{"compound": "zincblende beryllium monoxide", "system": "(111)-plane biaxial strain: +1.6%, cell clamped out of plane", "measured": "unstrained BeO (wurtzite, P63mc): band gap = 10.6 eV", "method": "r²SCAN", "calculated lowest direct bandgap [eV]": 8.075}
{"compound": "rocksalt scandium(III) nitride", "space_group": "#225", "system": "ε_biax = -0.75% in the (001) plane", "measured": "unstrained ScN (rock-salt, Fm-3m): smallest direct gap = 2.1 eV", "method": "HSE", "calculated lowest direct bandgap [eV]": 1.969}
{"compound": "Ge2Sb2S5", "space_group": "Cm", "system": "-0.8% uniaxial strain along [001]", "method": "DFT-LDA", "remark": "doubtful: the gap is so narrow that the bands may be crossed or inverted", "calculated lowest direct bandgap [eV]": 0.357}
{"compound": "BaPbZr₂O₆", "space_group": "#8", "system": "ε_biax = -0.75% in the (100) plane", "method": "HSE06@PBE", "calculated lowest direct bandgap [eV]": 5.238}
{"compound": "HfZr2S6", "space_group": "P-3m1", "method": "HSE06@PBE", "calculated lowest direct bandgap [eV]": 2.680}
{"compound": "Ca₃PSb", "space_group": "#25", "method": "HSE06@PBE", "calculated lowest direct bandgap [eV]": 0.996}
{"compound": "SnGeO₄", "space_group": "#65", "method": "HSE06@PBE", "calculated lowest direct bandgap [eV]": 2.764}
{"compound": "In₃BN₄", "space_group": "#156", "method": "HSE06@PBE", "calculated lowest direct bandgap [eV]": 1.219}
{"compound": "Ge₃Si₃N₈", "space_group": "#146", "method": "revTPSS", "calculated lowest direct bandgap [eV]": 3.219}
{"compound": "scheelite strontium tungsten oxide", "system": "(001)-plane biaxial strain: -4.5%, cell clamped out of plane", "method": "HSE06@PBE", "calculated lowest direct bandgap [eV]": 6.343}
{"compound": "YSc2N3", "space_group": "P-3m1", "method": "r²SCAN", "calculated lowest direct bandgap [eV]": 1.115}
{"compound": "SnGe₅Si₂", "space_group": "#160", "system": "pressurized to 3 GPa", "method": "GGA-PBE", "remark": "doubtful: the gap is so narrow that the bands may be crossed or inverted", "calculated lowest direct bandgap [eV]": 0.036}
{"compound": "HfZr₂TiO₈", "space_group": "#25", "system": "pressurized to 2.5 GPa", "method": "PBEsol+U", "calculated lowest direct bandgap [eV]": 3.371}
{"compound": "Ge₄SSe₃", "space_group": "#25", "method": "PBE0@PBE", "calculated lowest direct bandgap [eV]": 1.616}
{"compound": "CdPbO₂", "space_group": "#11", "method": "HSE", "calculated lowest direct bandgap [eV]": 1.865}
{"compound": "La₂ReO₅", "space_group": "#87", "system": "uniaxially strained by -1.5% along [110], zero transverse strain", "method": "GGA-PBEsol", "calculated lowest direct bandgap [eV]": 1.007}
{"compound": "In₃P₂As", "space_group": "#156", "method": "r²SCAN", "calculated lowest direct bandgap [eV]": 0.621}
{"compound": "SnS2", "system": "sheet, +1.6% uniaxial strain along a shortest lattice vector", "method": "GLLB-SC", "calculated lowest direct bandgap [eV]": 2.991}
{"compound": "CdSn₅O₆", "space_group": "#99", "method": "GGA-PBE", "calculated lowest direct bandgap [eV]": 1.066}
{"compound": "InGaAl₂O₆", "space_group": "#146", "system": "uniaxially strained by +2% along [0001], zero transverse strain", "method": "HSE06@PBE", "calculated lowest direct bandgap [eV]": 4.987}
{"compound": "ScCu₂InO₄", "space_group": "#12", "system": "ε_biax = +2% in the (010) plane", "method": "PBE0", "calculated lowest direct bandgap [eV]": 3.333}
{"compound": "laffittite (AgHgAsS₃)", "system": "ε_biax = -1.5% in the (001) plane", "measured": "unstrained AgHgAsS3 (Cc): optical gap = 1.9 eV (at an unstated temperature)", "method": "LAK", "calculated lowest direct bandgap [eV]": 1.785}
{"compound": "cubic strontium difluoride", "space_group": "#225", "system": "pressurized to 2 GPa", "method": "GW (G₀W₀@PBE)", "calculated lowest direct bandgap [eV]": 10.22}
{"compound": "CaBe2N2", "space_group": "P-3m1", "method": "WC", "calculated lowest direct bandgap [eV]": 2.845}
{"compound": "SrAl2ZrO6", "space_group": "I-42m", "system": "at 2.5 GPa", "method": "DFT-LDA", "calculated lowest direct bandgap [eV]": 2.803}
{"compound": "Ba₂HgZnO₄", "space_group": "#123", "system": "ε_biax = -2% in the (001) plane", "method": "HSEsol", "calculated lowest direct bandgap [eV]": 1.911}
{"compound": "cadmoselite (cadmium(II) selenide)", "system": "uniaxially strained by +3% along [112̄0], zero transverse strain", "measured": "unstrained CdSe (hexagonal, P63mc): band gap = 1.75 eV (293 K)", "method": "DFT-LDA", "calculated lowest direct bandgap [eV]": 0.383}
{"compound": "KSn₂Cl₅", "space_group": "#140", "method": "DFT-LDA", "calculated lowest direct bandgap [eV]": 2.895}
{"compound": "fluorite-type barium difluoride", "measured": "smallest direct gap = 11.0 eV (fluorite, single crystal, Γ15-Γ1 interband transition, above exciton peak, reflection spectra)", "method": "GW (G₀W₀@PBE)", "calculated lowest direct bandgap [eV]": 9.759}
{"compound": "Hf3TiO8", "space_group": "I-42m", "method": "B3LYP", "calculated lowest direct bandgap [eV]": 5.364}
{"compound": "Si₃Ge₂Sn", "space_group": "#156", "system": "(0001)-plane biaxial strain: +1%, cell clamped out of plane", "method": "B3LYP", "calculated lowest direct bandgap [eV]": 1.329}
{"compound": "MgZnSe2", "space_group": "R-3m", "system": "at 0.5 GPa", "method": "HSE06@PBE", "remark": "doubtful: the step to a band edge, which was taken from another method's bands, may not hold here", "calculated lowest direct bandgap [eV]": 1.467}